crystal; symmetry; case; lab value; functional; remark; result
(11-20)-oriented In2AlSb3 surface; P3m1; d_slab = 6.8 Å; -; DFT-r2SCAN; -; electron affinity (EA) 4.51 eV
2H-SnS2; P-3m1; sheet, 4 layers; -; MACE-MPA-0+D3(BJ) (machine-learned potential); -; energy of cleavage 0.35 J/m^2
ZrTiN2Cl2; Pmm2; 2D sheet, number of layers: 1; -; DFT-PBE; doubtful; electron affinity (EA) 5.42 eV
(010)-oriented Ge2STe surface; Cm; d_slab = 4.0 Å; -; HSE03; -; electron affinity (EA) 3.85 eV
BiSbSTe2; R3m; 2D sheet, number of layers: 2; -; HSE06@PBE; -; calculated energy band gap 0.78 eV
indium monoantimonide; -; -; volume 33.85 Å³/atom (diffraction); DFT-PBE; -; cell volume per atom 36.4 Å³/atom
(11-20)-oriented hexagonal molybdenum monophosphide surface; -; d_slab = 4.9 Å; -; SevenNet-0 (machine-learned potential); -; surface energy per unit area 1.54 J/m^2
(001)-oriented Hf2TaC3 surface; I4/mmm; d_slab = 13.7 Å; -; DFT-PBEsol; doubtful: it includes the strain energy of another functional's geometry; surface energy per unit area 1.92 J/m^2
CrFeBr6; R3; sheet, 1 layer; -; rev-vdW-DF2; not the ground state; valence band maximum below the vacuum level 6.55 eV
NbWSi4; C2/m; (100) surface, 4.0 Å film; -; DFT-r2SCAN; doubtful: it includes the strain energy of another functional's geometry; surface energy per unit area 2.21 J/m^2
Mg4SnSiO8; F-43m; -; -; DFT-r2SCAN; -; E_form -2.72 eV per atom
(11-20)-oriented GaAlNAs surface; P3m1; d_slab = 3.5 Å; -; DFT (LDA); -; valence band maximum below the vacuum level 5.47 eV
(100)-oriented ferroelectric orthorhombic hafnium(IV) oxide surface; -; d_slab = 5.2 Å; -; DFT-PBEsol; -; "mean distance to the closest neighbouring atom 1.987 angstrom; height difference between the highest and lowest nuclei in the film 4.476 angstrom; closest atom–atom distance 1.982 angstrom"
TaMoN2; -; (10-10) thin film, approximately 8 Å thick; -; DFT-r2SCAN; -; workfunction 4.38 eV
(10-10)-oriented Mg2PtSi surface; P6_3/mmc; d_slab = 3.7 Å; -; DFT-PBEsol; -; surface energy per unit area 1.39 J/m^2
LaSiGeTaO8; I-4m2; -; -; DFT-PBEsol; -; "mass per unit volume 6.204 g/cc; mean distance to the closest neighbouring atom 1.792 angstrom; unit cell dimension a 6.929 angstrom; unit cell dimension c 6.116 angstrom; average distance from Si to its 4 nearest neighbors 1.665 angstrom; average distance from Ge to its 4 nearest neighbors 1.752 angstrom"
(11-20)-oriented cadmium tin diarsenide surface; R-3m; d_slab = 4.0 Å; -; DFT-r2SCAN; -; valence band maximum below the vacuum level 5.40 eV
Hf3CN2; P-3m1; (10-10) surface, 11.0 Å film; -; DFT-PBE; -; N(E) within ~0.2 eV of E_F 0.251 states/eV per atom
zinc tin trioxide; C2/m; -; -; MACE-MPA-0 (machine-learned potential); -; "Voigt–Reuss–Hill shear modulus 46.14 GPa; aggregate Young's modulus Y (VRH) 122.8 GPa"
hexagonal caesium magnesium chloride; P6_3/mmc; -; band gap 8.5 eV; HSE06@PBE; -; calculated energy band gap 6.44 eV
HfSnS2Se2; Pm; 2D sheet, number of layers: 2; -; PBE+D3(BJ); -; "mean distance to the closest neighbouring atom 2.579 angstrom; thickness d from the bottommost to the topmost atom 9.149 angstrom; average layer spacing d_avg 6.041 angstrom"
Al3GaN4; Pm-3m; substitutional Se on the N site (next to 6 Al), 1 out of 16; Al0.75Ga0.25N (alloy, wurtzite, P63mc): band gap 5.25 eV (film, 300 K, deep-UV photoluminescence); r²SCAN+D3(BJ); -; "calculated widest DOS gap near the Fermi level E_F 1.996 eV; calculated E_gap (HOMO-LUMO) 0.000 eV"
InGaC3N6; R3c; -; -; rev-vdW-DF2; doubtful: it includes the strain energy of another functional's geometry; enthalpy of mixing ΔH_mix from the R-3c end members Ga2C3N6 and In2C3N6 6.585 meV per atom
TaSiC2; P3m1; neutral C vacancy (site 2 of 6), 36-site supercell, all Δμ = 0 relative to the elemental phases; -; DFT-PBEsol; -; formation energy 0.65 eV